First-principles data

Sr3Al2O6 (I4/mmm) | HSE06 hybrid DFT | calculated least direct gap 3.90 eV | density 4.85 g/cm³ | energy above competing phases 56 meV/atom [experiment: Sr3Al2O6 (Pa-3): band gap = 6.3 eV]
TiCrC₂ (titanium chromium carbide) (P6₃/mmc, no. 194) | r2SCAN meta-GGA | bulk modulus 258 GPa
copper indium selenophosphate (R3̄, no. 148) | r²SCAN+rVV10 | energy of formation -0.3 eV per atom
Ga₅As₃Se₃ (Pmm2, no. 25) | HSE06 hybrid DFT | least vertical distance from the electrons' band to the next, near its edge, in HSE06, up to 5 eV 0.64 eV
SrCaCd2O4 (R-3m) | r²SCAN with independent particles and HSE06's gap, at long wavelengths | long-wave birefringence by independent particles 0.033 | long-wave refractive index by independent particles 2.01
HgCd₂Te₃ (mercury cadmium telluride) (Cc, no. 9) | derived from AMSET without the carriers' screening of phonons (r²SCAN's bands fitted to HSE06's, with spin-orbit coupling), and from the phonons' Boltzmann equation (r²SCAN+rVV10) | peak figure of merit with electrons at 600 K for the lattice scaled from 300 K 0.51
Y₂MoO₆ (yttrium molybdenum oxide) (C2/c, no. 15) | r²SCAN+U+rVV10 | volume 13 Å³ per atom [experiment: volume = 12.70 Å³/atom (diffraction)]
tetradymite-type Sb₂Te₂Se | HSE06+D3 | calculated least direct gap 0.30 eV | density 6.49 g/cm³ | energy above competing phases -8 meV/atom [experiment: band gap = 0.34 eV (296 K, optical transmission)]
Nd₃S₄ (neodymium sulfide) (I4/mmm, no. 139) | r2SCAN meta-GGA (remark: 4f moments left out) | net moment 0.0 μB per atom
Ho₅CuS₄ (holmium copper sulfide) (C2/m, no. 12), temperature: 300, mass of: S, mass: 126.0 | Boltzmann equation in the hybrid HSE06, with S's mass set to 126 | mean width of the phonons, as a share of their frequency, at 300 K by the Boltzmann equation in HSE06, with one element's mass changed 0.70 % | share of the lattice thermal conductivity that is tunnelling between modes at 300 K by the Boltzmann equation in HSE06, with one element's mass changed 2.29 % | share of the heat-carrying phonons' scattering that is by four-phonon collisions at 300 K by the Boltzmann equation in HSE06, with one element's mass changed 7.2 % | free path beyond which half of the heat is carried at 300 K by the Boltzmann equation in HSE06, with one element's mass changed 43.5 nm
Sc₄GaTe₃ (scandium gallium telluride) (P2/c, no. 13) | r²SCAN+rVV10 | shear modulus 41 GPa | Young's modulus 101 GPa
Mn₇PtN₂ (manganese platinum nitride) (P4/mmm, no. 123) | r2SCAN meta-GGA (remark: the magnetic order is undecided) | net moment 0.0 μB per atom